Computed values

Formula  Space group  System  experiment  Method  Atomic volume [Å^3/atom]
La2BeO4  Pnma  -  -  DFT (r2SCAN)  15
Ca2GaGe  Amm2, orthorhombic  -  -  DFT (r2SCAN)  25
In2Se5  C2/m, monoclinic  -  -  r2SCAN+rVV10  27
Ag3In2  P-3m1, trigonal  -  -  DFT (r2SCAN)  21
AsNaSc2Te2  R-3m, rhombohedral  without spin polarization  -  DFT (r2SCAN)  26
bismuth scandium oxide  R3c, rhombohedral  -  BiScO3 (C2): volume 13.73 Å³/atom (diffraction)  DFT (r2SCAN)  14
Ra2S4Zr  I4/mmm, tetragonal  -  -  r2SCAN+rVV10  29
Er2GeSi2  Immm  -  -  DFT (r2SCAN)  20